Computed values

crystal  space group  case  theory  remark  result  measured
elemental silicon  -  -  GGA-PBE  -  volume 20.5 Å³/atom  volume 20.02 Å³/atom (298 K, diffraction)
monoclinic AgAuSn₆Bi₂  C2, #5  -  AM05  -  theoretical band gap 0.00 eV  -
orthorhombic MoW₃S₈  Imm2, #44  -  GGA-PBEsol  doubtful: it includes the strain energy of another functional's geometry  formation energy -0.93 eV/atom  -
gray elemental selenium  -  uniaxially strained by +2% along [112̄0]  r²SCAN+D3(BJ)  -  mean electron effective mass 0.23 m_e  -
monoclinic ZrSi₂O₆  C2, #5  -  GGA-PBE  -  mean distance from the Zr site to its 4 nearest neighbours 1.962 Å  -
trigonal Hf₃Mo₂CrN₆  P3m1, #156  uniaxially strained by +2% along [112̄0]  r²SCAN  not the ground state  density of states within about 0.4 eV of the Fermi level 0.336 states/eV per atom; spin polarisation near the Fermi level 3.37 %; largest spin moment on one atom 2.128 μB  -
monoclinic W₂MoGe₃Si₃  Cm, #8  +1.5% equibiaxial strain in (001)  SevenNet-l3i5 (machine-learned potential)  -  volume 14.8 Å³/atom  -
orthorhombic iron diarsenide  Pnnm, #58  keeping the RuAs₂ lattice  PET-MAD-S 1.6 (machine-learned potential)  -  shear modulus (Hill average) 96.24 GPa; Young's modulus (Hill average) 217.1 GPa; Poisson's ratio (Hill average) 0.128; longitudinal speed of sound in a polycrystal 5.790 km/s; transverse speed of sound in a polycrystal 3.782 km/s; elastic Debye temperature 480.7 K  unstrained FeAs2 (Pnnm): Debye temperature 510 K (single crystal, calorimetric, specific heat)
osarsite (OsAsS)  -  -  HSE  -  theoretical band gap 1.94 eV  optical gap 1.3 eV (298 K, approximate, diffuse reflectance)
monoclinic GePb₃C₆  Cm, #8  -  GGA-PBE  -  formation energy 0.90 eV/atom  -
Zr2HfTaGe4  Pmmm  +1% biaxial strain in the (010) plane  GGA-PBE  -  lattice constant a 3.934 Å; lattice constant b 4.934 Å; lattice constant c 7.759 Å; density 9.178 g/cm³; mean distance to the nearest neighbour 2.753 Å; shortest distance from Zr to its first shell of neighbours 2.752 Å  -
monoclinic NaOH  P21/m  +2% biaxial strain in the (001) plane  GGA-PBE  -  energy relative to the unstrained cell 2.424 meV/atom; mean in-plane stress, positive in tension 1.716 GPa  -
trigonal NbAlN₂  P3̄m1, #164  -2.4% equibiaxial strain in (0001)  GGA-PBEsol  -  density of states within about 0.2 eV of the Fermi level 0.229 states/eV per atom  -
tetragonal WGeSi  I4mm, #107  -  PET-OMAD-S (machine-learned potential)  -  shear modulus (Hill average) 152.8 GPa; Young's modulus (Hill average) 365.1 GPa; elastic constant C11 362.7 GPa; elastic constant C12 119.4 GPa; elastic constant C13 96.08 GPa; elastic constant C33 451.7 GPa  -
monoclinic Sc₄Se₃Te₃  Cm, #8  -  PBE+D3(BJ)  -  mean distance from the Sc site to its first shell of neighbours 2.808 Å  -
rhombohedral K₆IrCrF₁₂  R3̄m, #166  under an applied pressure of 2 GPa  GGA-PBE  -  lattice constant a 6.232 Å; lattice constant c 30.48 Å; density 3.434 g/cm³; mean distance to the nearest neighbour 2.241 Å; shortest distance from Cr to its first shell of neighbours 1.917 Å; longest distance from Cr to its first shell of neighbours 1.917 Å  -
orthorhombic Mn₃Fe₉Co₄  Pmmm, #47  -  SevenNet-l3i5 (machine-learned potential)  without LO-TO splitting  highest zone-center phonon frequency 309 cm-1  -
FeCoNi2  Pmm2  -  EAM (force field)  without LO-TO splitting  highest zone-center phonon frequency 311 cm-1  -
hexagonal Au₃Ag₃Sn₂  P6̄m2, #187  -  PBE+D3  doubtful: it includes the strain energy of another functional's geometry  formation energy 0.01 eV/atom  -
cubic K₂CuBiBr₆  Fm3̄m, #225  under an applied pressure of 4 GPa  RPBE  -  hole mass (harmonic mean over directions) 0.355 m_e  -
orthorhombic tin(II) oxide  Pmn2₁, #31  -2.4% equibiaxial strain in (010)  HSE06@PBE  -  theoretical smallest direct gap 2.600 eV  unstrained SnO (P4/nmm): smallest direct gap 2.27 eV
cubic aluminium nitride  Fm3̄m, #225  -  GGA-PBEsol  -  shear modulus (Hill average) 228.4 GPa; Young's modulus (Hill average) 531.6 GPa; energy relative to the wurtzite structure 103.6 meV/atom  AlN (P63mc): shear modulus 131 GPa, Young's modulus 330 GPa (commercial ceramic)
BiSbSeTe₂  -  sheet, +4.5% in-plane uniaxial strain perpendicular to the shortest lattice vector  r²SCAN  -  transverse strain in the plane -0.857 %  -
TaWO4  P-6m2  -0.75% biaxial strain in the (0001) plane  optB86b-vdW  -  density of states within about 0.2 eV of the Fermi level 0.502 states/eV per atom  -